DFT results

Task: estimate the DFT (LDA) result for a neutral N interstitial in Sn$_{3}$Ge$_{3}$N$_{8}$ (space group R$\bar{3}$m, #166) (28-atom cell) (remark: doubtful).
Answer: net spin magnetic moment per cell 0.151 μB and max. atomic spin moment m$_{s}$ 0.075 μB

Q: What does HSEsol give for chalcopyrite CuGaSe$_{2}$?
A: The calculated band gap is 1.02 eV.
Measurements on it find a band gap of 1.68 eV (chalcopyrite).

Q: What does DFT (r2SCAN) give for TlInS$_{2}$ (space group I222, #23) (remark: doubtful: the cell and its end members may not have kept one structure)?
A: The E$_{mix}$ (ref. TlS and InS, both I4/mcm) is 1.904 meV per atom.

Task: estimate the mBJ result for MgGe$_{2}$O$_{5}$ (space group P$\bar{1}$, #2) (remark: doubtful).
Answer: direction-averaged hole mass m$_{h}$ (harmonic mean) 3.528 m_e

Task: estimate the DFT (PBE) result for a neutral Sr vacancy in Sr2TiO4 (space group Fmmm) (under -2% of biaxial strain in the (110) plane (on the ordered crystal's own axes), 35-atom cell, from the pure elements).
Answer: ΔE$_{f}$ 7.83 eV

Q: What does DFT (PBEsol) give for a neutral Zn-on-Se antisite in zinc-blende ZnSe (space group F-43m) (32-atom cell, Zn-rich)?
A: The ΔE$_{f}$ is 3.29 eV.

Q: What does vdW-DF give for a neutral Si-site vacancy in CoNiSi$_{4}$ (space group P4/mmm, #123) (24-atom cell, from the pure elements) (remark: doubtful: it includes the strain energy of another functional's geometry)?
A: The ΔE$_{f}$ is 1.14 eV.

Task: estimate the DFT (LDA) result for the monoclinic Cu$_{2}$SnS$_{3}$(010) surface (17.1 Å film).
Answer: E$_{vac}$ − E$_{VBM}$ 5.11 eV
In experiments on Cu2SnS3 (Cc), the ionisation energy is 5.18 eV (powder, photoemission yield spectroscopy).